DFT results

1. Cr2FeAl in Pmmm, No. 47: PET-OMat-S (machine-learned potential) cell volume per atom 12 Å3/atom
2. Ti2NiAl3 in R-3m, No. 166: PET-OMat-S (machine-learned potential) Hill-averaged shear modulus GH 88.20 GPa, E_VRH 214.8 GPa, elastic stiffness coefficient c11 239.3 GPa, elastic stiffness coefficient c12 57.75 GPa, elastic stiffness coefficient c13 74.81 GPa, elastic stiffness coefficient c33 248.8 GPa
3. AlZr2Ti in P4/mmm, on the lattice of MgZr2Ti: HSE06 D(E) averaged from about 0.2 eV below to about 0.2 eV above EF 0.638 states/eV per atom, Fermi velocity averaged over the Fermi surface 3.836 10⁵ m/s
4. ordered Cs0.25K0.75Cl in Cmmm, No. 65, (010) biaxial strain, ε = +3%: PBEsol min. optical phonon freq. at Γ (imag. as negative) 44.21 cm⁻¹
5. Ni2B in I4/mcm, at 8 GPa: PBEsol cell volume per atom 8 Å3/atom [measured: Ni2B (I4/mcm) at ambient pressure: volume = 8.82 Å³/atom (diffraction)]
6. AgCd in P4/mmm, No. 123: AM05 cell volume per atom 18 Å3/atom [measured: AgCd (Pm-3m): volume = 18.46 Å³/atom (diffraction)]
7. HgPbSe2 in P-4m2, No. 115, (110) biaxial strain, ε = +1%: HSE06 cell volume per atom 35 Å3/atom
8. LiAgB2S4 in I-4, No. 82: vdW-DF3-opt1 cell volume per atom 15 Å3/atom
9. LiCd2AlSe4 in I-42m: N12 cell volume per atom 26 Å3/atom
10. Sr2BeAs2 in Cmc21, on the lattice of Sr2BeP2: HSE12s computed band gap Eg 0.0 eV
11. Sr2AgO2I in R-3m, on the lattice of Sr2AgO2Br: r2SCAN min. optical phonon freq. at Γ (imag. as negative) 59.64 cm⁻¹
12. RbIF in I4/mmm, No. 139, cell parameters taken from CsIF: HSE06 mean nearest-neighbor separation 2.704 Å, ⟨d⟩ from the Rb site to its 5 NNs 3.079 Å
13. strontium monoselenide in R3m, No. 160: GW (G0W0 from HSE06) computed minimum direct energy gap 4.125 eV [measured: SrSe (NaCl structure, Fm-3m): smallest direct gap = 4.47 eV (2 K, at X)]
14. Sn7Se5Te2 in R-3m, No. 166, [11-20]–[0001] shear strain: +2.25%: rev-vdW-DF2 strain-induced change in total energy 2.045 meV/atom, τ 0.977 GPa
15. TeSe2 in C2, No. 5, -3% axial strain in the [010] direction: HSE06+D3 strain-induced change in total energy 1.255 meV/atom, tension-positive uniaxial stress -0.396 GPa
16. TiPt5 in Cmmm, No. 65: r2SCAN cell volume per atom 15 Å3/atom